Simulation summary

Task: estimate the SCAN result for 4H-SiC ((0001) in-plane biaxial strain of +0.5%).
Answer: calculated band gap 2.61 eV
In the lab, unstrained SiC (4H, P63mc) shows a band gap of 3.26 eV (below 5 K).

Task: estimate the r²SCAN result for monoclinic AgHgSbS3 (Cc).
Answer: density 6.039 g/cm³, mean distance to the nearest neighbour 2.441 Å, lattice constant a 6.940 Å, lattice constant b 11.64 Å, lattice constant c 7.927 Å and β of the conventional cell 115.3 °

Task: estimate the GGA-PBE result for InS (Fm-3m).
Answer: density of states within about 0.2 eV of the Fermi level 0.509 states/eV per atom, mean Fermi velocity 7.510 10⁵ m/s, shear modulus (Hill average) 11.38 GPa, Young's modulus (Hill average) 32.04 GPa, elastic constant C11 65.61 GPa and elastic constant C12 54.45 GPa

Task: estimate the r2SCAN+D3(BJ) result for monoclinic LiZn2O3 (C2/c) (-2.4% axial strain along [010] at fixed cross-section).
Answer: calculated band gap 0.00 eV

Task: estimate the rev-vdW-DF2 result for trigonal VHfTaC3 (P-3m1) (-0.8% [0001] uniaxial strain).
Answer: density of states within about 0.4 eV of the Fermi level 0.333 states/eV per atom

Task: estimate the MACE-MPA-0 (machine-learned potential) result for hexagonal NdIr3B2 (P6/mmm) (-2.4% [11-20] uniaxial strain).
Answer: volume 13.7 Å³ per atom

Task: estimate the GGA-PBEsol result for orthorhombic CaMg3H8 (Immm) (at p = 4.5 GPa).
Answer: mean electron effective mass 0.54 electron masses

Q: What does GGA-PBEsol give for orthorhombic SrCaSbI (Pmmm) (remark: doubtful)?
A: The shear modulus (Hill average) is 18.62 GPa, the Young's modulus (Hill average) is 46.54 GPa, the Poisson's ratio (Hill average) is 0.250, the longitudinal speed of sound in a polycrystal is 3.507 km/s, the transverse speed of sound in a polycrystal is 2.026 km/s and the elastic Debye temperature is 205.8 K.

Task: estimate the LDA result for tetragonal RuMnAl2 (P4/mmm) (remark: doubtful).
Answer: net magnetic moment 0.56 μB per atom

Q: What does GGA-PBEsol give for trigonal Y5AlN6 (P31m)?
A: The density is 4.886 g/cm³, the mean distance to the nearest neighbour is 2.123 Å, the lattice constant a is 6.629 Å, the lattice constant c is 4.962 Å and the mean distance from the Y site to its 4 nearest neighbours is 2.289 Å.

Task: estimate the HSE06@PBE result for triclinic Se3As2S11 (P-1).
Answer: calculated band gap 1.51 eV

Q: What does GGA-PBE give for rhombohedral Sr2NF (R-3m)?
A: The bulk modulus is 54 GPa.

Q: What does r²SCAN give for trigonal ZrMoTeO8 (P3m1)?
A: The calculated band gap is 3.70 eV.

Task: estimate the GGA-PBE result for monoclinic AlBAs2 (Cm).
Answer: volume 18.6 Å³ per atom

Task: estimate the MACE-MPA-0 (machine-learned potential) result for tetragonal SrCu2P2O6 (I4/mcm).
Answer: formation energy -1.46 eV per atom

Q: What does GGA-PBE give for orthorhombic La3Cr2Ga7 (Cmmm)?
A: The lattice constant a is 4.352 Å, the lattice constant b is 27.77 Å and the lattice constant c is 4.388 Å.

Q: What does SevenNet-0+D3(BJ) (machine-learned potential) give for tetragonal LaZnNO (P4/nmm) (remark: doubtful: the cell is unstable against strain in DFT)?
A: The shear modulus (Hill average) is 14.43 GPa, the Young's modulus (Hill average) is 40.51 GPa, the elastic constant C11 is 124.0 GPa, the elastic constant C12 is 39.93 GPa, the elastic constant C13 is 41.88 GPa and the elastic constant C33 is 138.8 GPa.

Task: estimate the PBE0 result for cubic perovskite CaHfO3.
Answer: calculated smallest direct gap 6.475 eV

Q: What does r²SCAN give for trigonal Ge2VSbTe5 (P3m1)?
A: The density of states within about 0.2 eV of the Fermi level is 0.393 states/eV per atom, the spin polarisation near the Fermi level is 84.72 % and the largest spin moment on one atom is 2.318 μB.

Q: What does CHGNet 0.3.0 (machine-learned potential) give for orthorhombic TiAu (Pmma) (at p = 9 GPa)?
A: The volume is 16.1 Å³ per atom.
When TiAu (Pm-3m) at ambient pressure is measured, the volume is 17.23 Å³/atom (diffraction).

Q: What does GGA-PBE give for rhombohedral Cs2GeCl3I3 (R3m) (+1.5% [0001] uniaxial strain)?
A: The volume is 41.6 Å³ per atom.

Q: What does SevenNet-0 (machine-learned potential) give for moganite (SiO2) (C2/c)?
A: The formation energy is -2.84 eV per atom.
When SiO2 (phase not stated) is measured, the formation enthalpy is -910.7 kJ/mol (298 K).

Task: estimate the PET-OMAD-S (machine-learned potential) result for trigonal SbGa4AlN6 (P3m1).
Answer: formation energy -0.48 eV per atom

Task: estimate the MACE-MPA-0 (machine-learned potential) result for hexagonal ZrSiC2 (P63mc).
Answer: formation energy 0.05 eV per atom

Q: What does GGA-PBEsol give for trigonal Au3Sn2Cu2Al2 (P3m1)?
A: The density is 10.21 g/cm³, the mean distance to the nearest neighbour is 2.615 Å, the lattice constant a is 4.250 Å, the lattice constant c is 10.49 Å and the mean distance from the Sn site to its 14 nearest neighbours is 3.403 Å.

Task: estimate the r²SCAN result for CdZn3S2Te2 (Cmm2).
Answer: volume 25.3 Å³ per atom

Q: What does GGA-PBEsol give for Zn3PbTe4 (P63mc)?
A: The density is 5.969 g/cm³, the mean distance to the nearest neighbour is 2.695 Å, the lattice constant a is 8.843 Å, the lattice constant c is 7.508 Å and the mean distance from the Pb site to its 4 nearest neighbours is 3.073 Å.

Q: What does GGA-PBEsol give for Cu2CoMnO4 (I-4m2) (-1% biaxial strain in the (001) plane)?
A: The calculated band gap is 0.00 eV.

Q: What does LDA give for In2Al4NSb5 (P3m1) (at 1.5 GPa)?
A: The calculated band gap is 0.00 eV.

Task: estimate the GGA-PBEsol result for rhombohedral SbFeO3 (R3c).
Answer: formation energy -1.28 eV per atom

Task: estimate the r²SCAN result for monoclinic HgZn7SeTe7 (Pm) (-1% [001] uniaxial strain).
Answer: volume 28.5 Å³ per atom

Q: What does SevenNet-l3i5+D3(BJ) (machine-learned potential) give for trigonal GaBiO4 (P3121) ((0001) in-plane biaxial strain of +1.5%)?
A: The volume is 15.5 Å³ per atom.